## Nb₄O₅ in P4₂/nmc
GGA-PBEsol results
volume: 11.7 Å³/atom
experiment: volume 11.83 Å³/atom (diffraction)

## NiPrAs in P6₃/mmc
r²SCAN results
volume: 20.0 Å³/atom

## Sr₂TeBr₂ in P3̄m1
r²SCAN+rVV10 results
volume: 35.0 Å³/atom

## Mn₅Na₄O₁₂ in C2/c
r²SCAN results
volume: 11.0 Å³/atom